Computed values

## WAlS4 [Cmmm], +5.4% shear strain between [100] and [001]
DFT-PBEsol results
mean density of states in a window of roughly ±0.2 eV centred on E_F: 0.610 states/eV per atom
energy relative to the unstrained structure: 11.48 meV/atom
τ: 3.619 GPa

## perovskite GdScO3, uniaxial strain ε = -1% along [001]
DFT-PBEsol results
unit-cell parameter a: 5.732 Å
cell parameter along the b axis: 7.927 Å
c: 5.392 Å
theoretical density: 6.783 g cm⁻³
mean nearest-neighbour (NN) spacing: 2.111 Å
smallest first-neighbour distance of gadolinium: 2.239 Å
experimental value: GdScO3 (orthorhombic perovskite, Pnma): a = 5.745, b = 7.931, c = 5.481 Å (Pnma setting, powder X-ray diffraction, on the paper's own axes); unstrained GdScO3 (perovskite, Pnma): density = 6.638 g/cm³ (from unit-cell volume)

## ordered In0.2Al0.8P [R3m, No. 160]
DFT-PBEsol results
speed of sound (shear waves, polycrystal): 3.795 km s⁻¹
elastic-constant Debye temperature T_D: 453.6 K

## zirconium vanadium carbide Zr2VC3 [Immm, No. 71]
PET-MAD-S 1.6 (machine-learned potential) results
lowest zone-center optical phonon frequency (negative if imaginary): 130.4 1/cm

## Cd3S2Te [R3m, No. 160]
DFT (r2SCAN) results
remark: without LO-TO splitting
ω_max(Γ): 287 1/cm

## ordered Cd0.8Mg0.2S0.8Se0.2 [R3m, No. 160]
PET-OMAD-S (machine-learned potential) results
cell volume per atom: 24.9 Å³ per atom

## Ba2LaZrO6 [C2/m], -0.8% uniaxial strain along [010]
DFT (r2SCAN) results
cell volume per atom: 16.8 Å³ per atom

## Rh-Pt compound RhPt5 [C2/m, No. 12], uniaxial strain ε = +3.6% along [100]
DFT (r2SCAN) results
distance from Pt to its farthest first-shell neighbor: 2.862 Å
average Poisson strain: -1.311 %

## γ-MoC [P-6m2], -1% biaxial strain in the (0001) plane
PET-OMAD-S (machine-learned potential) results
energy relative to the unstrained structure: 4.116 meV/atom
⟨σ_∥⟩ (tension positive): -6.591 GPa

## Ca4Po3S [Pm-3m, No. 221]
PBEsol+SOC results
CBM effective mass: 0.31 mₑ

## sodium cadmium iodide NaCdI3 [C2/m, No. 12]
vdW-DF2 results
cell volume per atom: 40.3 Å³ per atom

## Sr-Sc-In compound SrScIn [P4/nmm, No. 129]
rev-vdW-DF2 results
calculated bandgap: 0.00 eV

## InRhF6 [R-3]
PET-MAD-S 1.6+D3(BJ) (machine-learned potential) results
remark: without LO-TO splitting
ω_max(Γ): 591 1/cm

## TlHBr [Immm, No. 71]
DFT (LDA) results
remark: doubtful
direction-averaged hole mass m_h (harmonic mean): 0.518 mₑ

## Mg3BeN2O [P4/mmm]
DFT (r2SCAN) results
E_form: -1.49 eV/atom

## cesium magnesium hydride Cs2MgH4 [I4/mmm, No. 139], uniaxial strain ε = +0.8% along [100]
SevenNet-l3i5+D3(BJ) (machine-learned potential) results
cell volume per atom: 19.1 Å³ per atom
experimental value: unstrained Cs2MgH4 (Pnma): volume = 23.59 Å³/atom (diffraction)